Simulation summary

At the PBEsol level, ordered CdS0.6Te0.4 [I-4m2, #119] (uniaxial strain ∥ [001]: -2.25%) shows a calculated Eg^dir of 0.510 eV.
According to r2SCAN, ZnAu4In3 [P4/mmm, #123] has a formation energy per atom of -0.12 eV/atom.
At the PBEsol level, CaLa2Zn [P4/mmm] (remark: doubtful) shows a mean Fermi velocity ⟨vF⟩ of 2.453 10⁵ m/s.
According to PET-OMAD-S+D3(BJ) (machine-learned potential), beta-vanadium(V) oxide (remark: without LO-TO splitting) has a highest phonon wavenumber at q = 0 (without LO–TO splitting) of 1078 1/cm. In the lab, it shows a highest zone-centre phonon of 1017 cm⁻¹ (powder, Raman spectroscopy).